ZnTe (F-43m) was studied in HSE06+D3, where its calculated lowest direct bandgap equals 2.42 eV. In experiments on it, the band gap is 2.25 eV (cubic, 300 K).
InI (Cmcm) (on the r2SCAN+rVV10 structure) was studied in QSGW with the vertex, where its calculated lowest direct bandgap equals 2.17 eV.
InBr₃ (C2/m) was studied in HSE06+D3, where its calculated lowest direct bandgap equals 3.84 eV.
ilmenite NiTiO₃ (R-3) (on the r2SCAN+U structure) was studied in LC-ωPBE, where its calculated lowest direct bandgap equals 9.57 eV.
α-As₂Te₃ was studied in PBE0, where its calculated lowest direct bandgap equals 1.38 eV. Experimentally, As2Te3 (C2/m) has a band gap of 0.43 eV.
TlBiTe2 (R-3m) (on the r2SCAN+rVV10 structure) was studied in LC-ωPBE, where its calculated lowest direct bandgap equals 4.11 eV.
monoclinic Sm₂O₃ (on the r2SCAN structure) was studied in r²SCANh (remark: 4f levels left out), where its calculated lowest direct bandgap equals 5.22 eV. As measured, Sm2O3 (B-form, C2/m) has an optical gap of 5.04 eV (film, 298 K, UV absorption edge).
Within vdW-DF-cx, akimotoite (MgSiO₃) is found to have a calculated lowest direct bandgap of 6.21 eV. Measurements on MgSiO3 (enstatite, Pbca) find a band gap of 8.8 eV (300 K, normal-incidence specular reflectance).